DFT results

## K₂Dy₄Cu₄S₉ (space group No. 12)
PBE results
atomic volume: 21.5 Å³ per atom
lab value: volume = 21.20 Å³/atom (diffraction)

## Ba₂MnO₃ (space group No. 20)
r2SCANh results
max. atomic moment: 3.77 Bohr magnetons
magnetic polarization J: 0.00 T
energy of the lowest non-ferromagnetic order relative to the ferromagnetic state: -133 meV per magnetic atom

## NiMnS2 (space group R-3m)
HSE06 results
net magnetization: 0.00 Bohr magnetons per atom

## WSi₄ON₆ (space group No. 187)
r2SCAN+rVV10 results
ΔEf: -1.40 eV per atom

## CsIrSn₄ (space group No. 140)
r2SCAN results
density: 6.87 g/cm3
cohesive energy of the solid: 3.72 eV per atom
density of states at the Fermi level: 0.17 per eV per atom

## CaMgTe₂ (space group No. 156)
HSE06 results
calculated direct gap Eg^dir: 2.50 eV

## CsCd₂TlP₂ (space group No. 129)
r2SCAN+rVV10 results
net magnetization: 0.00 Bohr magnetons per atom

## Ba3GaGeH5 (space group R3m)
HSE06 results
calculated direct gap Eg^dir: 1.18 eV

## KCaBi (space group Pnma)
r2SCAN+rVV10 results
calculated energy band gap: 1.48 eV

## NaBaSb (space group P-62m)
r2SCAN, harmonic results
r2SCAN frequency of the lowest optical mode at Γ (negative values denote imaginary frequencies): 65 cm⁻¹
r2SCAN frequency of the highest-lying Γ phonon before the LO-TO correction: 174 cm⁻¹
lowest r2SCAN phonon frequency at zone-boundary points q = G/2 (negative if imaginary): 35 cm⁻¹
r²SCAN minimum phonon frequency (negative if imaginary, otherwise set to 0): 0 cm⁻¹
max. phonon freq. (r2SCAN): 177 cm⁻¹
r²SCAN mean phonon frequency: 101 cm⁻¹

## NaZnAlN₂ (space group No. 84)
r2SCANh results
net magnetization: 0.00 Bohr magnetons per atom

## CuMnGa₂O₅ (space group No. 12)
r2SCAN+U results
density: 5.83 g/cm3
energy above the lowest-energy combination of other phases: 86 meV/atom

## NaAgSe (space group No. 129)
HSEsol results
ΔEf: -0.73 eV per atom

## Na2LiPO4 (space group Pmn21)
DD-r2SCANH results
calculated energy band gap: 8.91 eV

## TiVO3N (space group P-1), no spin
r2SCAN results
atomic volume: 11.7 Å³ per atom

## beta-K₂SO₄
r2SCAN+rVV10 results
atomic volume: 14.9 Å³ per atom
lab value: volume = 15.36 Å³/atom (200 K, diffraction)

## Sr₄NI₅ (space group No. 12)
r2SCAN results
density: 4.43 g/cm3
energy above the lowest-energy combination of other phases: 73 meV/atom
cohesive energy of the solid: 3.45 eV per atom

## EuSe2 (space group I4/mcm)
r2SCAN results
remark: the magnetic order is undecided
net magnetization: 2.33 Bohr magnetons per atom
lab value: saturation moment per atom = 2.333 μB (tetragonal, single crystal, in a saturating field, 2 K, isothermal magnetisation)

## Cs₂KBiBr₆ (space group No. 87), gap: HSE06, wavelength: 805, thickness: 500
an independent-particle absorption spectrum with spin-orbit coupling (PBE, with HSE06's shift) results
calculated absorption onset offset E_onset − Eg including SOC: 0.00 eV
spread in the absorption edge across light polarizations with SOC: 0.00 eV
α_SOC(805 nm): 0.00 per μm
maximum theoretical photovoltaic efficiency of a 500 nm thick absorber layer including spin-orbit coupling: 1.3 %
index of refraction at λ = 805 nm with spin–orbit interaction: 1.97
Δn (805 nm, with SOC): 0.009

## Cs7Fe2F11 (space group Cmmm)
r2SCAN+U results
max. atomic moment: 3.48 Bohr magnetons
magnetic polarization J: 0.00 T
energy of the lowest non-ferromagnetic order relative to the ferromagnetic state: -59 meV per magnetic atom

## MnPO₄ (space group No. 15)
r2SCAN+rVV10 results
max. atomic moment: 3.24 Bohr magnetons
magnetic polarization J: 0.72 T
energy of the lowest non-ferromagnetic order relative to the ferromagnetic state: 3 meV per magnetic atom

## BiRhTe (space group P213)
r2SCAN+rVV10 results
density: 10.45 g/cm3
energy above the lowest-energy combination of other phases: -82 meV/atom
cohesive energy of the solid: 4.06 eV per atom
lab value: BiRhTe (pyrite type): density = 10.61 g/cm³ (298 K, X-ray density)

## Ba2CdP2 (space group Ibam)
PBE results
density: 4.81 g/cm3
energy above the lowest-energy combination of other phases: 55 meV/atom
cohesive energy of the solid: 3.16 eV per atom

## Co₂Rh₂Pt (space group No. 92)
r2SCAN results
net magnetization: 1.28 Bohr magnetons per atom

## pyrite FeS2 (space group Pa-3), no spin
r2SCAN results
ΔEf: -0.51 eV per atom
lab value: FeS2 (Pa-3): formation enthalpy = -171.6 kJ/mol (298 K)

## Li3Ni4Al3O10 (space group Pm)
r2SCAN+U results
max. atomic moment: 1.66 Bohr magnetons
magnetic polarization J: 0.00 T

## CeAu₄In₂ (space group No. 139)
PBE results
max. atomic moment: 0.91 Bohr magnetons
magnetic polarization J: 0.00 T
absolute value of the spin polarization at EF: 0.0 %
energy of the lowest non-ferromagnetic order relative to the ferromagnetic state: -2 meV per magnetic atom

## Y₂PH₃ (space group No. 164)
r2SCANh results
ΔEf: -1.11 eV per atom

## MnPtCl₆ (space group No. 148)
r2SCAN results
calculated energy band gap: 1.42 eV

## LiTlO2 (space group Pna21)
PBE results
atomic volume: 14.2 Å³ per atom

## AgFe3Se5 (space group C2221)
r2SCAN results
ΔEf: -0.31 eV per atom

## Zn₃In₂S₆ (space group No. 156)
r2SCAN+rVV10 results
atomic volume: 21.3 Å³ per atom
lab value: volume = 22.29 Å³/atom (diffraction)